Relaxed structures from a DFT study of Se on O's site in HfSiO4 (I41/amd)

They can include metastable forms and reference structures, such as a clean host or a free molecule. Learned potentials proposed many of the starting structures, and made any amorphous part.

A periodic cell (Hf42O167SeSi42, charge +4), relaxed in r2SCAN with forces of up to 0.10 eV/Å left:
252
Lattice="-13.1625 0 5.9708 -6.5812 -13.1625 0 3.2906 3.2906 14.927" pbc="T T T"
O -4.515 -8.148 0.326
Si -3.284 -4.85 0.707
O -6.257 -10.225 1.707
O -9.847 -12.709 1.776
Se -6.953 -11.915 1.829
O -3.277 -6.075 1.79
O -3.279 -3.671 1.818
Si -6.57 -4.896 2.231
Hf -3.312 -1.614 2.221
O -7.797 -8.077 2.581
O -5.367 -1.615 2.649
O -1.174 -1.573 2.602
O -5.316 -8.233 2.654
Si -5.097 -9.969 3.01
O -7.797 -11.662 3.329
O -11.976 -11.515 3.313
O -7.781 -4.935 3.314
O -5.355 -4.946 3.311
Hf -9.936 -11.508 3.708
Si -6.665 -8.095 3.696
Hf -9.87 -4.926 3.723
Hf -3.285 -4.881 3.739
Si -6.586 -1.62 3.727
O -9.835 -9.436 4.101
O -9.86 -7.009 4.133
O -3.28 -7.031 4.091
O -9.873 -2.848 4.146
O -3.273 -2.834 4.125
O -3.295 -0.413 4.116
O -6.33 -9.571 4.341
O -13.172 -9.461 4.806
O -13.156 -7.045 4.799
O -6.572 -2.844 4.801
O 0.065 -0.46 4.807
O -6.604 -0.412 4.818
O -6.601 -7.031 4.86
Hf -6.529 -11.627 5.248
Hf -13.202 -11.521 5.25
Si -9.839 -8.234 5.199
Hf -13.156 -4.993 5.184
Hf -6.587 -4.882 5.226
Si -9.872 -1.632 5.223
Si -3.283 -1.619 5.212
O -11.094 -11.505 5.615
O -8.634 -11.497 5.576
O -11.092 -4.958 5.63
O -8.651 -4.938 5.623
O -4.509 -4.93 5.615
O -2.085 -4.925 5.606
O -17.903 -11.599 5.748
O -15.389 -11.417 5.705
O -8.591 -8.279 6.245
O -15.241 -8.225 6.281
O -11.052 -8.247 6.283
O -4.564 -8.212 6.284
O -11.096 -1.636 6.306
O -8.662 -1.644 6.313
O -4.502 -1.629 6.286
O -2.059 -1.63 6.28
Si -9.85 -11.512 6.675
Hf -13.108 -8.259 6.674
Si -9.869 -4.962 6.701
Si -3.292 -4.93 6.699
Hf -13.144 -1.858 6.723
Hf -6.57 -1.631 6.716
Si -16.628 -11.528 6.759
Hf -6.587 -8.151 6.823
O -6.549 -10.281 7.036
O -13.163 -10.303 7.121
O -13.181 -6.213 7.116
O -6.579 -6.119 7.143
O -13.16 -3.802 7.122
O -6.58 -3.699 7.116
O -6.609 0.442 7.125
O 0.006 0.434 7.119
O -9.849 -10.301 7.763
O -16.839 -10.227 7.843
O -9.85 -6.187 7.77
O -3.288 -6.164 7.75
O -9.881 -3.745 7.779
O -3.292 -3.717 7.781
O -3.26 0.436 7.758
O -9.864 0.451 7.858
Hf -16.308 -8.027 8.099
Si -13.138 -11.512 8.21
Si -6.552 -11.48 8.174
Hf -9.874 -8.252 8.205
Hf -3.282 -8.236 8.17
Si -13.163 -5.021 8.213
Si -6.582 -4.896 8.217
Hf -9.843 -1.703 8.191
Hf -3.285 -1.635 8.191
O -14.378 -8.284 8.626
O -11.948 -8.245 8.595
O -7.793 -8.217 8.616
O -5.368 -8.215 8.631
O -11.932 -1.688 8.588
O -7.792 -1.65 8.622
O -5.361 -1.625 8.61
O -1.21 -1.647 8.605
O -1.189 1.688 9.25
O -14.36 -11.468 9.287
O -11.92 -11.527 9.276
O -14.39 -4.971 9.269
O -11.946 -4.99 9.274
O -7.802 -4.918 9.285
O -5.364 -4.915 9.286
O 1.24 1.676 9.264
O -18.29 -11.515 9.508
Si -13.141 -8.252 9.699
Si -6.587 -8.217 9.714
Hf -9.87 -4.984 9.694
Hf -3.298 -4.917 9.679
Si -13.136 -1.664 9.686
Si -6.569 -1.638 9.7
Si 0.003 -1.638 9.691
Hf -3.255 1.638 9.669
Hf -16.286 -11.777 9.889
O -16.786 -9.48 10.05
O -3.279 -6.996 10.05
O -9.883 -9.456 10.092
O -9.891 -7.04 10.096
O -9.881 -2.939 10.106
O -3.293 -2.859 10.107
O -9.832 -0.56 10.146
O -3.273 -0.425 10.089
O -13.176 -2.885 10.747
O -13.142 -9.467 10.77
O -6.599 -9.436 10.776
O -13.18 -7.029 10.761
O -6.607 -6.996 10.772
O -6.566 -2.852 10.78
O -6.593 -0.415 10.775
O 0.011 -0.417 10.768
Si -3.292 -8.215 11.095
Si -16.537 -8.23 11.157
Si -9.907 -8.249 11.182
Hf -13.16 -4.954 11.187
Hf -6.597 -4.919 11.193
Si -9.862 -1.779 11.231
Si -3.287 -1.635 11.177
Hf -6.494 1.638 11.22
Hf 0.013 1.652 11.184
O -11.101 -4.966 11.602
O -8.668 -4.957 11.6
O -4.517 -4.97 11.613
O -2.087 -4.949 11.614
O -4.469 1.646 11.599
O -2.047 1.655 11.585
O 2.085 1.681 11.636
O -17.61 -11.635 11.723
O -15.18 -11.56 11.663
O -15.283 -8.328 12.178
O -4.527 -8.217 12.162
O -11.121 -8.242 12.26
O -8.695 -8.236 12.262
O -11.085 -1.704 12.286
O -8.645 -1.71 12.292
O -4.499 -1.622 12.264
O -2.073 -1.635 12.261
Hf -13.176 -8.241 12.666
Hf -6.665 -8.213 12.651
Si -9.884 -4.96 12.681
Si -3.305 -4.933 12.681
Hf -13.157 -1.677 12.702
Hf -6.572 -1.644 12.691
Hf 0.001 -1.629 12.661
Si -3.252 1.664 12.676
Si -9.811 1.603 12.769
O -13.15 -10.309 13.101
O -6.577 -10.282 13.092
O -13.198 -6.166 13.081
O -6.62 -6.144 13.077
O -13.173 -3.735 13.082
O -6.577 -3.714 13.095
O -6.549 0.427 13.111
O 0.016 0.443 13.092
O -16.415 -10.31 13.783
O -9.857 -10.291 13.762
O -9.888 -6.169 13.766
O -3.303 -6.136 13.827
O -9.879 -3.745 13.765
O -3.311 -3.705 13.755
O -9.793 0.394 13.835
O -3.265 0.45 13.757
Hf -3.394 -8.216 13.91
Hf -3.286 -1.586 14.145
Hf -9.906 -8.228 14.18
Si -13.18 -4.95 14.165
Si -6.605 -4.937 14.159
Hf -9.857 -1.677 14.204
Si -6.568 1.643 14.192
Si 0.014 1.663 14.169
O -5.423 -8.168 14.457
O -14.392 -8.226 14.556
O -11.971 -8.225 14.58
O -7.835 -8.209 14.586
O -11.941 -1.646 14.587
O -7.783 -1.645 14.596
O -5.343 -1.642 14.598
O -1.213 -1.605 14.572
O -5.368 -4.954 15.229
O -14.393 -4.933 15.25
O -11.965 -4.946 15.246
O -7.804 -4.934 15.258
O -7.78 1.646 15.282
O -5.352 1.652 15.268
O -1.198 1.666 15.258
O 1.242 1.652 15.252
Si -6.588 -8.196 15.621
Hf -3.337 -4.806 15.598
Si -13.184 -8.223 15.658
Hf -9.897 -4.95 15.652
Si -6.568 -1.634 15.671
Hf -9.851 1.628 15.702
Hf -3.288 1.671 15.665
O -16.441 -9.444 16.038
O -9.91 -9.435 16.092
O -9.914 -7.01 16.093
O -9.871 -2.877 16.081
O -3.248 -2.834 16.076
O -9.87 -0.435 16.12
O -3.28 -0.402 16.078
O -13.187 -7.01 16.747
O -6.541 -7 16.726
O -13.171 -2.854 16.741
O -6.574 -2.856 16.745
O -13.181 -9.431 16.753
O -6.574 -0.425 16.762
Hf -13.178 -4.925 17.139
Hf -6.631 -4.915 17.141
Si -9.911 -8.223 17.171
Si -9.867 -1.667 17.167
Hf -6.574 1.651 17.168
O -11.112 -4.955 17.573
O -8.669 -4.957 17.569
O -8.653 1.696 17.625
O -4.512 1.661 17.583
O -15.271 -8.213 18.198
O -11.081 -1.677 18.248
O -8.651 -1.677 18.248
O -11.117 -8.221 18.281
Hf -13.165 -8.219 18.635
Si -9.89 -4.964 18.637
Si -9.873 1.662 18.698
O -13.159 -3.71 19.05
O -13.23 -6.161 19.079
O -6.587 2.895 19.095
O -9.856 0.409 19.744
O -9.907 2.86 19.85
Si -13.186 -4.921 20.12
O -11.932 -1.616 20.548

A periodic cell (Hf42O167SeSi42, charge -2), relaxed in r2SCAN with forces of up to 0.17 eV/Å left:
252
Lattice="-13.1625 0 5.9708 -6.5812 -13.1625 0 3.2906 3.2906 14.927" pbc="T T T"
O -4.505 -8.177 0.284
Si -3.285 -4.922 0.737
O -6.583 -10.114 1.007
Se -6.586 -12.675 1.456
O -9.848 -12.725 1.829
O -3.245 -6.133 1.814
O -3.316 -3.717 1.826
Si -6.582 -4.902 2.229
Hf -3.267 -1.641 2.245
Si -6.586 -10.567 2.623
O -7.85 -7.964 2.605
O -5.315 -7.968 2.606
O -1.248 -1.86 2.697
O -5.356 -1.636 2.657
O -11.939 -11.509 3.326
O -7.805 -4.934 3.296
O -5.365 -4.942 3.301
O -7.829 -11.298 3.525
O -5.343 -11.297 3.522
Si -6.583 -8.48 3.622
Hf -9.871 -4.939 3.724
Hf -3.295 -4.932 3.725
Si -6.572 -1.671 3.738
Hf -9.83 -11.5 3.77
O -9.856 -2.868 4.129
O -3.266 -0.433 4.147
O -9.871 -9.417 4.155
O -9.919 -6.987 4.162
O -3.248 -6.984 4.162
O -3.328 -2.873 4.163
O -13.167 -9.463 4.808
O -6.586 -7.108 4.768
O -13.163 -7.034 4.805
O -6.58 -2.896 4.802
O -0.003 -0.458 4.793
O -6.577 -0.449 4.815
O -6.582 -9.425 5.06
Hf -13.171 -11.539 5.23
Si -9.886 -8.208 5.235
Hf -6.583 -5.066 5.18
Hf -13.16 -4.986 5.212
Si -9.866 -1.661 5.219
Si -3.294 -1.648 5.227
Hf -6.586 -11.514 5.318
O -17.637 -11.454 5.571
O -8.657 -4.956 5.625
O -4.512 -4.959 5.63
O -11.09 -4.934 5.64
O -2.072 -4.921 5.645
O -8.673 -11.562 5.73
O -15.234 -11.521 5.663
O -11.103 -11.514 5.657
O -15.234 -8.238 6.291
O -11.108 -8.239 6.312
O -8.695 -8.202 6.343
O -4.473 -8.198 6.342
O -11.075 -1.734 6.295
O -2.083 -1.651 6.315
O -8.652 -1.641 6.296
O -4.51 -1.634 6.308
Si -16.484 -11.508 6.721
Hf -13.174 -8.267 6.724
Hf -6.585 -8.231 6.705
Si -9.866 -4.943 6.712
Si -3.298 -4.936 6.709
Hf -13.163 -1.82 6.659
Hf -6.588 -1.679 6.707
Si -9.908 -11.526 6.756
O -13.166 -10.325 7.138
O -13.165 -6.219 7.14
O -6.59 -6.155 7.108
O -13.167 -3.832 7.103
O -6.59 -3.724 7.126
O -6.587 0.408 7.141
O -6.589 -10.32 7.232
O -0.006 0.391 7.171
O -16.508 -10.289 7.8
O -9.9 -10.308 7.833
O -9.887 -6.155 7.798
O -3.278 -6.147 7.794
O -9.842 -3.734 7.8
O -3.307 -3.719 7.79
O -9.901 0.431 7.798
O -3.34 0.423 7.835
Si -13.182 -11.54 8.22
Hf -16.494 -8.201 8.2
Hf -9.872 -8.228 8.219
Hf -3.295 -8.227 8.213
Si -13.164 -5.008 8.219
Si -6.586 -4.941 8.19
Hf -9.898 -1.65 8.207
Hf -3.3 -1.644 8.212
Si -0.006 1.605 8.255
O -14.383 -8.247 8.624
O -11.946 -8.248 8.637
O -7.809 -8.222 8.643
O -5.358 -8.221 8.641
O -5.373 -1.655 8.624
O -1.224 -1.655 8.627
O -7.813 -1.65 8.62
O -11.918 -1.862 8.665
O -14.396 -11.516 9.296
O -11.964 -11.527 9.302
O -14.375 -4.961 9.297
O -11.945 -4.971 9.292
O -7.796 -4.956 9.281
O -5.369 -4.949 9.268
O -1.227 1.599 9.328
O 1.219 1.601 9.32
Hf -16.507 -11.502 9.739
Si -13.172 -8.239 9.704
Si -6.583 -8.235 9.705
Hf -9.87 -4.935 9.698
Hf -3.294 -4.931 9.681
Si -13.164 -1.697 9.694
Si -0.004 -1.651 9.699
Si -6.596 -1.648 9.693
Hf -3.303 1.648 9.723
O -16.459 -9.418 10.129
O -9.87 -9.444 10.137
O -9.873 -7.006 10.123
O -3.285 -7 10.106
O -9.841 -2.877 10.133
O -3.296 -2.851 10.106
O -9.903 -0.436 10.112
O -3.298 -0.422 10.123
O -6.589 -9.453 10.783
O -13.164 -9.449 10.791
O -13.165 -7.021 10.784
O -6.586 -7.015 10.783
O -13.162 -2.885 10.826
O -6.592 -2.863 10.771
O -6.593 -0.431 10.776
O 0.002 -0.441 10.787
Hf -13.175 -11.517 11.19
Si -16.446 -8.204 11.204
Si -9.868 -8.22 11.204
Si -3.289 -8.221 11.182
Hf -13.165 -4.941 11.203
Hf -6.587 -4.939 11.175
Si -9.877 -1.648 11.193
Si -3.296 -1.639 11.192
Hf 0.001 1.642 11.208
O -15.231 -11.514 11.625
O -11.091 -4.94 11.612
O -8.659 -4.944 11.602
O -4.513 -4.89 11.568
O -2.072 -4.889 11.572
O 2.076 1.63 11.603
O -4.515 1.655 11.616
O -2.08 1.659 11.623
O -17.662 -11.57 11.698
O -4.517 -8.219 12.238
O -15.223 -8.227 12.282
O -11.086 -8.217 12.28
O -8.655 -8.217 12.287
O -11.085 -1.652 12.284
O -8.659 -1.629 12.271
O -4.516 -1.625 12.264
O -2.076 -1.628 12.264
Si -3.293 -4.882 12.641
Hf -13.158 -8.231 12.691
Hf -6.574 -8.218 12.694
Si -9.872 -4.936 12.685
Hf -13.167 -1.659 12.673
Hf -6.589 -1.64 12.675
Hf -0.001 -1.645 12.677
Si -9.847 1.633 12.724
Si -3.298 1.67 12.693
O -13.156 -10.298 13.107
O -6.575 -10.301 13.108
O -13.156 -6.157 13.101
O -6.598 -6.131 13.073
O -13.156 -3.726 13.115
O -6.604 -3.705 13.078
O -6.581 0.434 13.1
O -0.018 0.43 13.088
O -3.293 -6.093 13.688
O -3.295 -3.657 13.714
O -16.432 -10.308 13.793
O -9.88 -10.278 13.77
O -9.873 -6.15 13.768
O -9.867 -3.718 13.76
O -9.83 0.421 13.805
O -3.296 0.455 13.768
Hf -3.29 -8.155 14.149
Hf -9.861 -8.216 14.194
Si -13.155 -4.944 14.183
Si -6.595 -4.92 14.158
Hf -9.876 -1.649 14.182
Hf -3.293 -1.598 14.169
Si -6.574 1.648 14.183
Si -0.008 1.638 14.179
O -5.399 -8.161 14.527
O -14.373 -8.228 14.595
O -11.94 -8.225 14.597
O -7.803 -8.218 14.622
O -11.945 -1.656 14.598
O -7.802 -1.639 14.581
O -5.374 -1.624 14.582
O -1.21 -1.626 14.58
O -14.377 -4.944 15.25
O -7.805 -4.935 15.244
O -5.371 -4.882 15.211
O -11.939 -4.943 15.261
O -7.787 1.649 15.264
O 1.202 1.561 15.252
O -5.357 1.654 15.26
O -1.225 1.665 15.255
Hf -3.292 -4.807 15.613
Si -13.158 -8.228 15.674
Si -6.551 -8.212 15.678
Hf -9.859 -4.939 15.676
Si -6.59 -1.629 15.663
Hf -9.866 1.641 15.689
Hf -3.283 1.674 15.685
O -3.291 -2.759 16.013
O -16.45 -9.445 16.085
O -9.874 -9.43 16.097
O -9.877 -7.006 16.097
O -9.868 -2.869 16.08
O -9.869 -0.44 16.096
O -3.289 -0.374 16.099
O -13.154 -7.008 16.746
O -13.166 -2.868 16.744
O -6.624 -2.836 16.744
O -6.583 -0.413 16.739
O -13.153 -9.444 16.752
O -6.528 -6.992 16.755
Si -9.864 -8.219 17.182
Hf -13.157 -4.938 17.156
Hf -6.541 -4.907 17.154
Si -9.871 -1.659 17.165
Hf -6.575 1.65 17.168
O -11.083 -4.941 17.575
O -8.653 -4.943 17.571
O -8.65 1.628 17.564
O -4.501 1.656 17.584
O -15.223 -8.219 18.208
O -11.092 -1.677 18.237
O -8.658 -1.666 18.246
O -11.088 -8.233 18.255
Si -9.867 1.641 18.648
Hf -13.167 -8.222 18.667
Si -9.864 -4.958 18.652
O -13.145 -6.136 19.044
O -13.145 -3.71 19.052
O -6.59 2.856 19.076
O -9.87 0.38 19.688
O -9.865 2.846 19.711
Si -13.151 -4.927 20.132
O -11.944 -1.641 20.549

A periodic cell (Hf42O167SeSi42, charge -1, atomic moments summing to 0.6 μB), relaxed in r2SCAN:
252
Lattice="-13.1625 0 5.9708 -6.5812 -13.1625 0 3.2906 3.2906 14.927" pbc="T T T"
O -4.504 -8.183 0.303
Si -3.289 -4.936 0.74
O -6.582 -10.1 1.036
Se -6.582 -12.699 1.408
O -9.837 -12.73 1.827
O -3.271 -6.151 1.818
O -3.309 -3.729 1.827
Si -6.581 -4.897 2.237
Hf -3.27 -1.652 2.24
Si -6.584 -10.766 2.545
O -7.828 -8.097 2.637
O -5.335 -8.1 2.638
O -1.241 -1.856 2.687
O -5.356 -1.637 2.655
O -11.943 -11.516 3.322
O -7.802 -4.925 3.306
O -5.366 -4.932 3.311
O -7.835 -11.266 3.514
O -5.333 -11.265 3.515
Si -6.582 -8.333 3.695
Hf -9.87 -4.943 3.724
Hf -3.295 -4.937 3.727
Si -6.572 -1.658 3.733
Hf -9.858 -11.504 3.767
O -9.857 -2.871 4.129
O -3.263 -0.433 4.143
O -9.895 -9.427 4.156
O -9.897 -6.999 4.156
O -3.27 -6.996 4.155
O -3.322 -2.873 4.159
O -13.165 -9.469 4.807
O -13.163 -7.044 4.804
O -6.584 -7.047 4.783
O -6.58 -2.879 4.805
O -6.578 -0.442 4.814
O -0.001 -0.444 4.774
O -6.583 -9.402 4.969
Hf -13.172 -11.539 5.231
Si -9.885 -8.216 5.234
Hf -13.162 -5.005 5.206
Hf -6.583 -4.989 5.203
Si -9.866 -1.664 5.219
Si -3.292 -1.648 5.224
Hf -6.584 -11.515 5.306
O -17.641 -11.453 5.573
O -11.091 -4.945 5.637
O -8.659 -4.948 5.629
O -4.512 -4.949 5.633
O -2.073 -4.929 5.64
O -8.669 -11.556 5.715
O -15.236 -11.529 5.658
O -11.102 -11.522 5.652
O -15.234 -8.245 6.296
O -11.103 -8.236 6.313
O -8.679 -8.215 6.325
O -4.488 -8.213 6.324
O -11.08 -1.738 6.293
O -8.653 -1.644 6.299
O -4.509 -1.636 6.305
O -2.08 -1.648 6.31
Si -16.482 -11.514 6.717
Si -9.902 -11.528 6.749
Hf -13.168 -8.275 6.721
Hf -6.584 -8.222 6.718
Si -9.871 -4.947 6.714
Si -3.295 -4.936 6.709
Hf -13.162 -1.868 6.658
Hf -6.587 -1.663 6.712
O -13.165 -10.328 7.137
O -13.165 -6.233 7.139
O -6.588 -6.152 7.116
O -13.165 -3.851 7.104
O -6.588 -3.725 7.123
O -6.584 0.408 7.139
O -6.584 -10.315 7.186
O -0.003 0.402 7.156
O -16.492 -10.297 7.799
O -9.896 -10.308 7.823
O -9.881 -6.161 7.796
O -3.285 -6.148 7.791
O -9.852 -3.738 7.801
O -3.299 -3.72 7.79
O -9.908 0.427 7.798
O -3.331 0.422 7.828
Si -13.174 -11.54 8.22
Hf -16.464 -8.219 8.208
Hf -9.875 -8.231 8.214
Hf -3.289 -8.228 8.203
Si -13.164 -5.028 8.223
Si -6.586 -4.939 8.198
Hf -9.892 -1.657 8.207
Hf -3.297 -1.644 8.211
Si -0.002 1.619 8.238
O -14.38 -8.252 8.625
O -11.945 -8.255 8.636
O -7.804 -8.229 8.633
O -5.36 -8.226 8.632
O -7.808 -1.652 8.62
O -5.371 -1.656 8.622
O -1.221 -1.652 8.622
O -11.922 -1.858 8.656
O -14.389 -11.522 9.294
O -11.958 -11.527 9.302
O -14.378 -4.972 9.296
O -11.947 -4.978 9.293
O -7.797 -4.949 9.285
O -5.367 -4.942 9.272
O -1.222 1.619 9.309
O 1.221 1.62 9.303
Hf -16.475 -11.506 9.737
Si -13.167 -8.245 9.707
Si -6.582 -8.233 9.703
Hf -9.87 -4.94 9.699
Hf -3.292 -4.93 9.681
Si -13.163 -1.7 9.694
Si -0.001 -1.651 9.696
Si -6.592 -1.65 9.695
Hf -3.3 1.647 9.714
O -16.434 -9.428 10.13
O -9.867 -9.444 10.13
O -9.87 -7.012 10.118
O -3.288 -7.003 10.098
O -9.843 -2.877 10.13
O -3.294 -2.852 10.106
O -9.902 -0.436 10.11
O -3.294 -0.422 10.119
O -13.165 -9.455 10.793
O -6.585 -9.452 10.781
O -13.165 -7.026 10.785
O -6.584 -7.013 10.779
O -13.162 -2.882 10.826
O -6.589 -2.863 10.775
O -6.589 -0.433 10.777
O 0.004 -0.438 10.779
Si -16.444 -8.212 11.203
Si -9.869 -8.223 11.202
Si -3.289 -8.223 11.171
Hf -13.164 -4.948 11.205
Hf -6.587 -4.938 11.182
Si -9.876 -1.649 11.193
Si -3.294 -1.639 11.19
Hf -6.586 1.64 11.195
Hf 0.003 1.64 11.2
O -15.229 -11.523 11.622
O -11.09 -4.942 11.609
O -8.658 -4.945 11.603
O -4.512 -4.893 11.571
O -2.071 -4.893 11.574
O 2.077 1.623 11.596
O -4.509 1.652 11.613
O -2.075 1.656 11.615
O -17.661 -11.563 11.685
O -4.514 -8.218 12.235
O -15.226 -8.223 12.284
O -11.086 -8.223 12.278
O -8.655 -8.22 12.284
O -11.086 -1.65 12.28
O -8.658 -1.632 12.272
O -4.512 -1.626 12.266
O -2.075 -1.63 12.265
Si -3.292 -4.88 12.641
Hf -13.159 -8.234 12.692
Hf -6.58 -8.22 12.689
Si -9.871 -4.939 12.683
Hf -13.165 -1.661 12.678
Hf -6.586 -1.644 12.68
Hf -0.001 -1.649 12.677
Si -9.848 1.631 12.719
Si -3.291 1.666 12.688
O -13.156 -10.303 13.106
O -6.568 -10.305 13.106
O -13.156 -6.159 13.099
O -6.591 -6.135 13.079
O -13.158 -3.727 13.113
O -6.595 -3.709 13.085
O -6.577 0.428 13.101
O -0.014 0.424 13.086
O -3.292 -6.089 13.697
O -3.293 -3.659 13.721
O -16.431 -10.308 13.785
O -9.872 -10.284 13.768
O -9.871 -6.152 13.768
O -9.867 -3.723 13.76
O -9.834 0.418 13.799
O -3.289 0.451 13.765
Hf -3.29 -8.151 14.113
Hf -9.863 -8.22 14.189
Si -13.157 -4.946 14.181
Si -6.589 -4.924 14.165
Hf -9.872 -1.653 14.181
Hf -3.291 -1.599 14.172
Si -6.572 1.643 14.183
Si -0.003 1.632 14.177
O -5.392 -8.16 14.529
O -14.373 -8.23 14.596
O -11.94 -8.229 14.596
O -7.799 -8.229 14.615
O -11.944 -1.655 14.593
O -7.798 -1.65 14.586
O -5.366 -1.632 14.586
O -1.213 -1.635 14.583
O -7.8 -4.939 15.25
O -5.369 -4.889 15.23
O 1.21 1.556 15.249
O -14.377 -4.946 15.251
O -11.941 -4.944 15.26
O -7.785 1.643 15.263
O -5.355 1.647 15.259
O -1.219 1.659 15.255
Hf -3.29 -4.813 15.608
Si -13.157 -8.231 15.674
Si -6.552 -8.219 15.673
Hf -9.865 -4.942 15.671
Si -6.583 -1.641 15.666
Hf -9.862 1.635 15.681
Hf -3.282 1.669 15.681
O -3.29 -2.784 16.05
O -16.451 -9.447 16.077
O -9.873 -9.435 16.093
O -9.874 -7.009 16.092
O -9.869 -2.875 16.077
O -9.87 -0.445 16.092
O -3.287 -0.384 16.092
O -13.155 -7.011 16.747
O -13.164 -2.868 16.744
O -6.596 -2.853 16.748
O -6.583 -0.425 16.743
O -13.154 -9.448 16.752
O -6.544 -7 16.753
Si -9.867 -8.223 17.176
Hf -13.157 -4.939 17.158
Hf -6.569 -4.926 17.163
Si -9.871 -1.665 17.162
Hf -6.573 1.644 17.164
O -11.084 -4.948 17.573
O -8.655 -4.948 17.571
O -8.65 1.622 17.562
O -4.5 1.653 17.582
O -15.227 -8.219 18.205
O -11.089 -1.681 18.237
O -8.656 -1.677 18.242
O -11.087 -8.233 18.253
Si -9.867 1.635 18.644
Hf -13.161 -8.225 18.662
Si -9.868 -4.967 18.65
O -13.151 -6.14 19.05
O -13.15 -3.715 19.058
O -6.592 2.853 19.076
O -9.87 0.371 19.687
O -9.867 2.841 19.705
Si -13.154 -4.931 20.138
O -11.945 -1.656 20.554
